First-principles data

[AM05] MgO2Zn (P4/mmm, No. 123), biaxial ε_∥ = -1.2%, (001) plane: theoretical minimum direct energy gap = 2.909 eV; vs measured: MgO2Zn (alloy, P63mc): band gap = 4.5 eV (film)
[PBE+rVV10L] hcp Ag (P63/mmc): density of electronic states g(E) within roughly 0.2 eV on either side of the Fermi level = 0.288 states/eV per atom, average v_F = 12.95 10⁵ m/s, free-carrier plasma energy averaged over all directions = 9.067 eV, ω_p (basal plane) = 9.066 eV, Drude plasma frequency for light polarized along c = 9.071 eV, ρ_0λ averaged over transport directions = 8.228 10⁻¹⁶ Ω m²; vs measured: Ag (Fm-3m): plasma energy = 9.2 eV (Drude fit with constant interband permittivity), plasma energy = 9.01 eV